First-principles data

Ge2Sb2Se2Te3 (Cm) by PET-MAD-S 1.6 (machine-learned potential) → volume 30.3 Å³ per atom
copper(II) sulfide (CuS) (P4<sub>2</sub>/mmc, no. 131) by PBEsol → volume 17.4 Å³ per atom [expt.: CuS (P63/mmc): volume = 16.97 Å³/atom (diffraction)]